DFT results

| Compound | Space group | System | Method | Remark | Calculated minimum direct band gap [eV] | experiment |
|---|---|---|---|---|---|---|
| Sr₂TiSnO₆ | Amm2 | - | LDA+U | - | 3.080 | - |
| Cu₂ZnSnS₄ | Pmn2₁ | - | SCAN | - | 0.320 | - |
| SiGe₂ | P3m1 | - | GGA-PBEsol | - | 0.424 | - |
| LiScS₂ | R3̄m | (0001) biaxial strain, ε = -3% | WC | - | 2.300 | - |
| AlTaO4 | P-4m2 | - | GGA-PBE | - | 3.057 | - |
| NaSbN₂ | R3̄m | - | HSE06@PBE | - | 2.965 | - |
| GeSi₂O₆ | C2 | constrained to the SnSi₂O₆ lattice | PBE0 | - | 7.029 | - |
| InB₂AlP₄ | Amm2 | +2% [001] uniaxial strain, lateral dimensions fixed | HSE06@PBE | - | 1.198 | - |
| orthorhombic CaCl₂ | Pnnm | - | HSEsol | - | 7.004 | band gap = 10.5 eV (single crystal, XPS and quantum yield) |
| CSiO4 | P21 | - | GGA-PBEsol | - | 6.266 | - |
| AgCuS | Cmcm | - | GW (G0W0 from LDA) | doubtful: the step to a band edge, which was taken from another method's bands, may not hold here | 0.573 | AgCuS (room-temperature orthorhombic (beta), Cmc21): band gap = 0.9 eV (optical diffuse reflectance) |
| ordered Si₀.₅Ge₂.₅P₄ | Pm | - | HSE | - | 0.475 | - |